DFT results

Experimentally, VB2 (P6/mmm) has a formation enthalpy of -203.7 kJ/mol (298 K, phase equilibria). RPA@PBEsol gives AlB2-type vanadium diboride (remark: doubtful: it includes the strain energy of another functional's geometry) a formation energy of -0.7 eV per atom. r2SCAN gives Li2NbO3 (Immm) a formation energy of -2.6 eV per atom. HSE06 predicts that MgCu2TiSe4 (I-4) has a formation energy of -0.9 eV per atom. r2SCAN gives Hf₄CoNi₃Si₄ (No. 25) a formation energy of -0.4 eV per atom. In experiments on Mn4N (Pm-3m), the formation enthalpy is -0.263 eV/atom (ε, 298.15 K, combustion calorimetry). LDA predicts that Mn₄N (tetramanganese nitride) (No. 221) (remark: doubtful: it includes the strain energy of another functional's geometry) has a formation energy of -0.2 eV per atom. r2SCAN gives HfTa₃Mo₄ (No. 123) a formation energy of -0.1 eV per atom. vdW-DF-cx gives Mn4AgC2As (P-6m2) a formation energy of 0.0 eV per atom. rVV10 gives C2H8NO2P (P21/c) a formation energy of -0.6 eV per atom. BEEF-vdW predicts that BiSb₂Te₄ (No. 166) has a formation energy of -0.1 eV per atom. LDA predicts that CrAu₅ (No. 12) (remark: doubtful: it includes the strain energy of another functional's geometry) has a formation energy of 0.2 eV per atom. r2SCAN predicts that Hf₄O₅ (No. 87) (remark: doubtful) has a formation energy of -2.8 eV per atom. LDA gives PbCd₂SnSe₄ (No. 47) (remark: doubtful: it includes the strain energy of another functional's geometry) a formation energy of -0.4 eV per atom.